Compound  Space group  Case  Theory  Remark  Result  measured
GeSb<sub>2</sub>S<sub>4</sub>  R3m  -0.5% [0001] uniaxial strain  rVV10  doubtful: the gap is so narrow that the bands may be inverted  mean electron effective mass 1.23 electron masses  -
YScGa<sub>4</sub>N<sub>6</sub>  Cm  -0.8% isotropic strain within the (100) plane  r2SCAN  -  lattice constant a 5.869 Å; lattice constant b 10.03 Å; lattice constant c 5.180 Å; density 5.409 g/cm³; mean distance to the nearest neighbour 1.983 Å; shortest distance from Sc to its first shell of neighbours 2.112 Å  -
MgZn<sub>2</sub>O<sub>3</sub>  C2/m  +0.75% isotropic strain within the (001) plane  rigid-ion Morse (force field)  -  energy relative to the unstrained cell 1.207 meV/atom; mean in-plane stress, positive in tension 2.755 GPa  -
LaLuAl<sub>2</sub>O<sub>6</sub>  Imm2  -  PBEsol  -  theoretical smallest direct gap 4.327 eV  -
NaMgAlO<sub>3</sub>  C2/c  -  HSE06+D3(BJ)-ATM  -  theoretical band gap 4.26 eV  -
Zn<sub>2</sub>NiO<sub>3</sub>  P-3m1  -  PBE  -  volume 9.9 Å³ per atom  -
Na2VNbO6  Fm-3m  -  PBEsol  -  lowest optical phonon at the zone centre (negative if imaginary) -318.1 cm⁻¹  -
In<sub>2</sub>Al<sub>2</sub>N<sub>3</sub>Sb  P3m1  -1% isotropic strain within the (0001) plane  rev-vdW-DF2  -  volume 16.4 Å³ per atom  -
MoRu<sub>2</sub>Co<sub>3</sub>  P3m1  -  PBE  doubtful: it includes the strain energy of another functional's geometry  formation energy 0.21 eV per atom  -
ordered Mg<sub>0.5</sub>Zn<sub>0.5</sub>O  P-6m2  -  HSE06@PBE  -  theoretical smallest direct gap 3.845 eV  Mg0.5Zn0.5O (alloy, P63mc): band gap 4.5 eV (film)
BiIn<sub>3</sub>O<sub>6</sub>  R3  +2% isotropic strain within the (0001) plane  MACE-MPA-0 (machine-learned potential)  -  volume 14.3 Å³ per atom  -
TiCoNi<sub>2</sub>Al<sub>2</sub>  P3m1  (0001) in-plane biaxial strain of +3%, no out-of-plane cell relaxation  PBEsol  -  density of states within about 0.2 eV of the Fermi level 0.829 states/eV per atom; energy relative to the unstrained cell 28.50 meV/atom; mean in-plane stress, positive in tension 11.65 GPa  -